Calculated properties

Compound	Symmetry	Case	Functional	Mean atomic volume [Å³ per atom]	experiment
CV2	P-3m1	-2.4% strain applied along the [11-20] axis	DFT-PBEsol	10.4	unstrained CV2 (Pbcn): volume 10.99 Å³/atom (diffraction)
B2NP	P-4m2	-	DFT (r2SCAN)	8.7	-
TaNb3Ni2	Amm2	-	hybrid DFT (HSE06)	15.3	-
AlB3N3As	Pm	-	DFT-PBEsol	10.0	-